Simulation summary

- HfSnS3 (Pnma): r2SCAN+rVV10 bulk modulus 33 GPa
- trigonal K2Pt2Ge (P-3m1, #164): r2SCAN bulk modulus 18 GPa
- tetragonal Re8CuAl5 (P4mm, #99): r2SCAN bulk modulus 255 GPa
- monoclinic Zn4(NH2)4ClF3 (Cm, #8): r2SCAN bulk modulus 10 GPa
- trigonal Fe2Al2SiTe2 (P-3m1, #164): r2SCAN bulk modulus 35 GPa
- trigonal ScCu3Al2 (P-3m1, #164): r2SCAN bulk modulus 110 GPa
- Na2VO2F (C2/m): r2SCAN+U bulk modulus 103 GPa
- trigonal Ca6N3IBr2 (P-3m1, #164): r2SCAN bulk modulus 59 GPa
- monoclinic ZnV4O11 (C2/m, #12): r2SCAN bulk modulus 75 GPa
- GdAl(BO3)2 (Ibam): r2SCAN bulk modulus 128 GPa
- rhombohedral SiAsH (R3m, #160): r2SCAN+rVV10 bulk modulus 26 GPa
- Ta2OF4 (Im-3m): r2SCAN bulk modulus 124 GPa
- rhombohedral Sb2O3F3 (R32, #155): r2SCAN+rVV10 bulk modulus 38 GPa
- LuPd2Ag2 (Cmmm): PBEsol bulk modulus 133 GPa
- orthorhombic MgBe7Te8 (Cmc2_1, #36): r2SCAN+rVV10 bulk modulus 57 GPa
- cubic NaSbSe2 (Fd-3m, #227): r2SCAN bulk modulus 42 GPa
- orthorhombic MgZn7Pd2O10 (Pmm2, #25): r2SCAN bulk modulus 153 GPa
- α-VO(SO4) (P4/n): r2SCAN+U bulk modulus 50 GPa
- trigonal Ti9Ge7 (P312, #149): PBEsol bulk modulus 132 GPa
- rhombohedral Li2BaTb2Sc2Te6 (R-3m, #166): r2SCAN bulk modulus 49 GPa
- monoclinic K2PrSbS4 (Cm, #8): r2SCAN+rVV10 bulk modulus 38 GPa
- cubic Ti3NiPd2O (Fd-3m, #227): r2SCAN bulk modulus 200 GPa
- orthorhombic Sr2YO3 (Immm, #71): r2SCAN+rVV10 bulk modulus 115 GPa
- orthorhombic LiScTi2O6 (Pmc2_1, #26): r2SCAN bulk modulus 178 GPa
- tetragonal BaIn2SnTe4 (P-42_1c, #114): r2SCAN+rVV10 bulk modulus 21 GPa
- cubic ordered GaAs0.875P0.125 (F-43m, #216): r2SCAN bulk modulus 74 GPa
- trigonal LiBiSe2 (P3m1, #156): r2SCAN+rVV10 bulk modulus 39 GPa
- hexagonal ScS (P6_3/mmc, #194): r2SCAN bulk modulus 104 GPa
- tetragonal PdAu (I4_1/amd, #141): r2SCAN bulk modulus 169 GPa
- C15 ZrV2 (Fd-3m): PBEsol bulk modulus 152 GPa; vs measured: bulk modulus = 135.1 GPa (resonant ultrasound spectroscopy)
- Nb2Co3Sn2 (R3m): r2SCAN bulk modulus 174 GPa
- tetragonal Sr5Rh2Pd2Ge4H5F (I-4m2, #119): PBEsol bulk modulus 59 GPa